Simulation summary

## Na₂CoSiO₄ (I4̄)
r2SCAN+U results
atomic volume: 12.4 Å³ per atom

## Cs₂NaInH₆ (R3̄m), gap: G0W0, wavelength: 589, thickness: 500
r2SCAN with independent particles and G0W0's gap, where absorption reaches 1 per μm results
remark: by direct transitions alone, 1.32 eV above the indirect gap
photon energy at which the absorption coefficient reaches 1 μm⁻¹: 4.99 eV

## hexagonal Cs₂NaFeF₆ (R3̄m)
r2SCAN+U results
atomic volume: 17.2 Å³ per atom
experiment: volume 17.28 Å³/atom (diffraction)

## SbCH₃Cl₂ (P2₁/m)
r2SCAN+rVV10 results
atomic volume: 17.2 Å³ per atom

## Mo₃Be₈Al (R3m)
r²SCAN results
ΔH_f: -0.23 eV/atom

## U₄Si₂C₃ (P4/mmm)
PBE results
magnetic moment per atom: 0.00 μB/atom

## YPtP (P6₃/mmc)
PBE results
ΔH_f: -1.37 eV/atom

## Mo₂OsB₂ (P4/mbm)
PBE results
magnetic moment per atom: 0.00 μB/atom

## EuSi₂O₅ (C2/c)
PBE results
atomic volume: 11.0 Å³ per atom

## K₂BaOsO₆ (P2₁/c)
PBE results
ΔH_f: -1.66 eV/atom

## Cd₂Au₂I₅Br (F222)
PBE results
magnetic moment per atom: 0.00 μB/atom

## Ce2NiAs2 (P63/mmc)
r²SCAN results
remark: the magnetic order is undecided
magnetic moment per atom: 0.39 μB/atom

## BaAu2SnSe4 (I222)
r²SCAN results
theoretical density: 6.73 g/cm^3
cohesion energy: 3.61 eV/atom

## Li₂S (P4/nmm)
HSE06 results
computed minimum vertical gap between the valence and conduction bands: 4.71 eV
theoretical density: 1.75 g/cm^3
ΔE vs. competing phases: 87 meV/atom
experiment: Li2S (fluorite, Fm-3m): density 1.63 g/cm³ (X-ray)

## Sr₂ScRuO₆ (I4/m)
r²SCAN results
atomic volume: 12.7 Å³ per atom

## Ti₆PdAg₂ (I4/mmm)
r²SCAN results
computed band gap: 0.00 eV

## TbNiGa (Pnma)
PBE results
atomic volume: 18.2 Å³ per atom

## Na₂BiO₂Cl (P2/c)
HSE06+D3 results
magnetic moment per atom: 0.00 μB/atom

## BaHgSe₂ (Pmc2₁)
HSE06 results
computed minimum vertical gap between the valence and conduction bands: 1.60 eV
experiment: band gap 1.56 eV (optical diffuse reflectance spectroscopy)

## LaPd₄Sb₁₂ (Im3̄)
r²SCAN results
theoretical density: 7.68 g/cm^3
ΔE vs. competing phases: 90 meV/atom
cohesion energy: 3.33 eV/atom
density of states at the Fermi energy: 0.66 per eV per atom

## HgHfO₃ (R3̄c), compare: mixture
PBEsol results
electronic band gap from the PBE functional revised for solids (PBEsol): 1.44 eV

## hexagonal CsNiF3 (P63/mmc)
r2SCAN+rVV10 results
bulk modulus K: 34 GPa

## MgV₂O₄ (P1)
r2SCAN+U results
remark: the magnetic order is undecided
maximum atomic magnetic moment μ_max: 1.52 Bohr magnetons
magnetic polarization J: 0.31 T
E(lowest non-FM order) − E(FM): -26 meV per magnetic atom
experiment: MgV2O4 (tetragonally distorted spinel, I-4m2): ordered moment 0.47 μB (for V, neutron diffraction)

## Fe₂SeS₃ (Pc)
r²SCAN results
ΔH_f: -0.42 eV/atom

## O3-NaTiO₂
r2SCAN+rVV10 results
atomic volume: 10.5 Å³ per atom

## orthorhombic Ca₂Ge
HSE06 results
atomic volume: 28.2 Å³ per atom
experiment: Ca2Ge (P63mc): volume 31.39 Å³/atom (diffraction)

## NaLaTiO₄ (P4/nmm)
r²SCAN results
theoretical density: 4.91 g/cm^3
ΔE vs. competing phases: -1 meV/atom
cohesion energy: 6.25 eV/atom

## AsI₃ (P1̄)
r2SCAN+D4 results
atomic volume: 40.4 Å³ per atom
experiment: AsI3 (R-3): volume 40.19 Å³/atom (diffraction)

## Ni₃O₅ (C2/c)
PBE results
theoretical density: 5.74 g/cm^3
ΔE vs. competing phases: 38 meV/atom
cohesion energy: 4.45 eV/atom
density of states at the Fermi energy: 0.57 per eV per atom

## Li₂GaAlTe₄ (I4̄)
HSE06 results
computed band gap: 2.49 eV

## AgAuF6 (Ia-3)
r2SCAN+rVV10 results
ΔH_f: -1.21 eV/atom

## CaMgNiH4 (P213)
GW (G₀W₀@r2SCAN) results
computed band gap: 2.83 eV